Calculated properties

crystal, space group, system, method, remark, result, measured
Ni3Pd, I4/mmm, on the lattice of Pt3Pd, BLYP, -, density of states within about 0.2 eV of the Fermi level 2.136 states/eV per atom; mean Fermi velocity 1.953 10⁵ m/s; spin polarisation near the Fermi level -83.86 %; largest spin moment on one atom 0.839 μB, -
BaZn2GeAl, I4mm, -, DFT (PBEsol), -, density of states within about 0.2 eV of the Fermi level 0.325 states/eV per atom; shear modulus (Hill average) 38.04 GPa; Young's modulus (Hill average) 93.69 GPa; elastic constant C11 99.88 GPa; elastic constant C12 26.14 GPa; elastic constant C13 44.62 GPa, -
HfPd2Si, P6_3/mmc, lattice fixed to that of HfPd2Al, DFT (r2SCAN), -, density of states within about 0.2 eV of the Fermi level 0.612 states/eV per atom, -
Sn3C, P-3m1, -, hybrid DFT (HSE06), -, density of states within about 0.2 eV of the Fermi level 0.312 states/eV per atom, -
CoNiB2, Amm2, under 4 GPa pressure, optB88-vdW, -, density of states within about 0.2 eV of the Fermi level 0.517 states/eV per atom; mean Fermi velocity 3.282 10⁵ m/s, -
TaNb3TiN5, P3m1, -, TM, -, density of states within about 0.2 eV of the Fermi level 0.313 states/eV per atom, -
BaIr2BAs, I4mm, -, hybrid DFT (HSE06), -, density of states within about 0.2 eV of the Fermi level 0.221 states/eV per atom, -
Zr4CdGa, I422, uniaxial strain ∥ [110]: +1%, rev-vdW-DF2, -, density of states within about 0.2 eV of the Fermi level 1.077 states/eV per atom, -
Ba2NiGe, R3m, on the lattice of Ba2PdGe, DFT (r2SCAN), -, "density of states within about 0.2 eV of the Fermi level 0.903 states/eV per atom; mean Fermi velocity 2.351 10⁵ m/s; Drude plasma energy (mean over directions) 1.973 eV; Drude plasma energy (in the basal plane) 2.329 eV; Drude plasma energy (along c) 0.907 eV; resistivity times mean free path, ρλ (mean over directions) 49.39 10⁻¹⁶ Ω m²", -
MnSeF, P3m1, -, DFT-LDA, -, density of states within about 0.2 eV of the Fermi level 0.373 states/eV per atom; mean Fermi velocity 2.904 10⁵ m/s; spin polarisation near the Fermi level 91.39 %; largest spin moment on one atom 3.581 μB, -
NbMoGe2, P3m1, -, DFT-LDA, -, density of states within about 0.2 eV of the Fermi level 0.539 states/eV per atom, -
TaTi2SiC4, P3m1, -, DFT (PBEsol), -, density of states within about 0.2 eV of the Fermi level 0.347 states/eV per atom; shear modulus (Hill average) 65.95 GPa; Young's modulus (Hill average) 177.1 GPa; elastic constant C11 300.1 GPa; elastic constant C12 140.8 GPa; elastic constant C13 145.1 GPa, -
W, Im-3m, -0.5% uniaxial strain along [111], TM, -, "density of states within about 0.2 eV of the Fermi level 0.423 states/eV per atom; mean Fermi velocity 8.109 10⁵ m/s; Drude plasma energy (mean over directions) 7.362 eV; Drude plasma energy (in the basal plane) 7.353 eV; Drude plasma energy (along c) 7.379 eV; resistivity times mean free path, ρλ (mean over directions) 8.939 10⁻¹⁶ Ω m²", "W (Im-3m): product of resistivity and mean free path = 10.1 10⁻¹⁶ Ω m² (film, by Fuchs' model, Fuchs-Sondheimer fit of resistivity against thickness); unstrained W (Im-3m): plasma energy = 7 eV (infrared surface-wave interferometry), plasma energy = 6.41 eV (Drude fit by eye to infrared optical constants), plasma energy = 6.4 eV"
PdAlO2, P6_3/mmc, -, AM05, -, density of states within about 0.2 eV of the Fermi level 0.124 states/eV per atom, -
MgZr3, I4/mmm, -0.75% biaxial strain in the (001) plane, DFT (PBEsol), "doubtful: the average over energy may be far from the value at the Fermi level itself, and can even change the other way", density of states within about 0.2 eV of the Fermi level 0.764 states/eV per atom, -
Zr3ZnC, Pm-3m, -, r2SCAN-L, -, density of states within about 0.2 eV of the Fermi level 0.503 states/eV per atom, -
V2IrC, R3m, uniaxial strain ∥ [11-20]: +0.5%, r2SCAN+SOC, -, density of states within about 0.2 eV of the Fermi level 0.495 states/eV per atom; mean Fermi velocity 3.149 10⁵ m/s, -
HfAuIn, Cmcm, -, TM, -, density of states within about 0.2 eV of the Fermi level 0.391 states/eV per atom; energy relative to the F-43m structure 26.93 meV/atom, -
TaNb3Ni2, Fmm2, -, DFT (PBEsol), -, density of states within about 0.2 eV of the Fermi level 1.131 states/eV per atom; shear modulus (Hill average) 70.81 GPa; Young's modulus (Hill average) 191.4 GPa; Poisson's ratio (Hill average) 0.351; longitudinal speed of sound in a polycrystal 5.431 km/s; transverse speed of sound in a polycrystal 2.599 km/s, -
Ba2Zn3, Immm, -, DFT (PBEsol), -, "density of states within about 0.2 eV of the Fermi level 0.607 states/eV per atom; shear modulus (Hill average) 12.67 GPa; Young's modulus (Hill average) 32.93 GPa; Drude plasma energy (mean over directions) 3.512 eV; resistivity times mean free path, ρλ (mean over directions) 20.74 10⁻¹⁶ Ω m²; Poisson's ratio (Hill average) 0.300", -
Cu2AgZn, P4/mmm, lattice fixed to that of Pd2AgZn, DFT (r2SCAN), -, density of states within about 0.2 eV of the Fermi level 0.299 states/eV per atom; mean Fermi velocity 10.10 10⁵ m/s, -
Mg6In2N, P4/mmm, -, DFT (PBEsol), "doubtful: the average over energy may be far from the value at the Fermi level itself, and can even change the other way", density of states within about 0.2 eV of the Fermi level 0.327 states/eV per atom, -
HfIr3, Pm-3m, at 2 GPa, vdW-DF-cx, -, density of states within about 0.2 eV of the Fermi level 0.693 states/eV per atom; mean Fermi velocity 5.104 10⁵ m/s, -
Au2SnSTe2, P3m1, -, HISS, -, density of states within about 0.2 eV of the Fermi level 0.444 states/eV per atom, -
V2MoCr, Fm-3m, "+1.5% uniaxial strain along [110], other dimensions held", r2SCAN-L, -, "density of states within about 0.2 eV of the Fermi level 0.919 states/eV per atom; mean Fermi velocity 4.719 10⁵ m/s; energy relative to the unstrained cell 2.617 meV/atom; uniaxial stress, positive in tension 4.171 GPa", -
Zr2CN, P63/mmc, on the lattice of Nb2CN, hybrid DFT (HSE06), -, density of states within about 0.2 eV of the Fermi level 0.267 states/eV per atom, -
TaVN2, Pmm2, -, HISS+SOC, -, density of states within about 0.2 eV of the Fermi level 0.024 states/eV per atom, -
Co3Si, Pm-3m, -, LDA (VWN), -, density of states within about 0.2 eV of the Fermi level 1.583 states/eV per atom; mean Fermi velocity 1.712 10⁵ m/s; spin polarisation near the Fermi level -35.26 %; largest spin moment on one atom 0.471 μB, -
BaIr, R-3m, -, DFT (PBEsol), -, "density of states within about 0.2 eV of the Fermi level 1.398 states/eV per atom; mean Fermi velocity 2.557 10⁵ m/s; Drude plasma energy (mean over directions) 2.857 eV; Drude plasma energy (in the basal plane) 3.291 eV; resistivity times mean free path, ρλ (mean over directions) 17.43 10⁻¹⁶ Ω m²; resistivity times mean free path, ρλ (in the basal plane) 12.61 10⁻¹⁶ Ω m²", -
ScZrCuZn, P4mm, -, DFT (PBEsol), -, density of states within about 0.2 eV of the Fermi level 1.092 states/eV per atom; mean Fermi velocity 2.075 10⁵ m/s; spin polarisation near the Fermi level 0.79 %; shear modulus (Hill average) 27.67 GPa; Young's modulus (Hill average) 76.26 GPa; elastic constant C11 120.5 GPa, -
Ag3AuInSn, P3m1, lattice fixed to that of Pd3AuInSn, DFT (r2SCAN), -, "density of states within about 0.2 eV of the Fermi level 0.287 states/eV per atom; Drude plasma energy (mean over directions) 7.229 eV; Drude plasma energy (in the basal plane) 7.405 eV; Drude plasma energy (along c) 6.864 eV; resistivity times mean free path, ρλ (mean over directions) 11.22 10⁻¹⁶ Ω m²; resistivity times mean free path, ρλ (in the basal plane) 10.86 10⁻¹⁶ Ω m²", -
cubic Laves phase TaCr2, -, uniaxial strain ∥ [111]: +1%, DFT (r2SCAN), -, "density of states within about 0.2 eV of the Fermi level 0.857 states/eV per atom; energy relative to the unstrained cell 1.086 meV/atom; uniaxial stress, positive in tension 2.558 GPa", -